1. Ga6P5Sb (P3m1): DFT-PBEsol (remark: without LO-TO splitting) highest zone-center phonon 371 cm⁻¹
2. MgAg3B (P63/mmc): DFT-PBEsol (remark: without LO-TO splitting) highest zone-center phonon 471 cm⁻¹
3. Ag2CuPS4 (I-4): DFT-PBEsol (remark: without LO-TO splitting) highest zone-center phonon 467 cm⁻¹
4. Sc2InGaO6 (P-3m1), uniaxial [0001] strain of -1%: SG4 (remark: without LO-TO splitting) highest zone-center phonon 645 cm⁻¹
5. NiCuAl (Cmcm), ε_biax = +2.4% in the (010) plane: DFT-PBEsol (remark: without LO-TO splitting) highest zone-center phonon 344 cm⁻¹
6. ZrIr2Zn (P4/mmm), ε_biax = -1.5% in the (110) plane: PET-OMat-S (machine-learned potential) (remark: without LO-TO splitting) highest zone-center phonon 223 cm⁻¹
7. Hf2ZrSSe5 (P3m1): r2SCAN+D3(BJ) (remark: without LO-TO splitting) highest zone-center phonon 304 cm⁻¹
8. LaCuTe (P4/nmm): PET-OMat-S (machine-learned potential) (remark: without LO-TO splitting) highest zone-center phonon 142 cm⁻¹
9. IrPdCuAl (F-43m), uniaxially strained by +1% along [110], zero transverse strain: DFT-r2SCAN (remark: without LO-TO splitting) highest zone-center phonon 297 cm⁻¹
10. Ba2IrZnN (P4/mmm), +2% uniaxial strain along [110], other dimensions held: HISS (remark: without LO-TO splitting) highest zone-center phonon 807 cm⁻¹
11. CrB4 (Immm), uniaxial [100] strain of -0.8%: DFT-PBEsol (remark: without LO-TO splitting) highest zone-center phonon 970 cm⁻¹
12. PdAuAg (I4mm): EAM (force field) (remark: without LO-TO splitting) highest zone-center phonon 160 cm⁻¹
13. Pb3CdSnS5 (R3m), uniaxial [0001] strain of -0.5%: DFT-PBEsol (remark: without LO-TO splitting) highest zone-center phonon 242 cm⁻¹
14. La5AgS8 (F-43m): DFT-PBEsol (remark: without LO-TO splitting) highest zone-center phonon 314 cm⁻¹
15. Cd3Hg2SeTe4 (I-4m2): PET-OMat-S+D3(BJ) (machine-learned potential) (remark: without LO-TO splitting) highest zone-center phonon 157 cm⁻¹
16. monoclinic wolframite ScNbO4: r2SCAN+D3(BJ) (remark: without LO-TO splitting) highest zone-center phonon 827 cm⁻¹
17. LiI (P-3m1): vdW-DF2 (remark: without LO-TO splitting) highest zone-center phonon 278 cm⁻¹; vs lab value: LiI (Fm-3m): highest zone-centre phonon = 144 cm⁻¹ (film, far-infrared transmission)
18. Ti2VMoN2 (Imm2), uniaxial [001] strain of -3%: DFT-PBEsol (remark: without LO-TO splitting) highest zone-center phonon 694 cm⁻¹
19. Mg3HgS4 (P-43m): DFT-PBEsol (remark: without LO-TO splitting) highest zone-center phonon 345 cm⁻¹
20. AsSeCl (P3m1), at 2 GPa: DFT (LDA) (remark: without LO-TO splitting) highest zone-center phonon 287 cm⁻¹
21. Ga2SeSTe (Cc): HISS (remark: without LO-TO splitting) highest zone-center phonon 373 cm⁻¹
22. KRbNaBiF6 (F-43m): DFT-HSE06 (remark: without LO-TO splitting) highest zone-center phonon 480 cm⁻¹
23. Z-phase NbCrN, under +1.5% shear between [100] and [001]: SevenNet-0 (machine-learned potential) (remark: without LO-TO splitting) highest zone-center phonon 505 cm⁻¹
24. Ti4WGa3 (P4/mmm): DFT-PBEsol (remark: without LO-TO splitting) highest zone-center phonon 285 cm⁻¹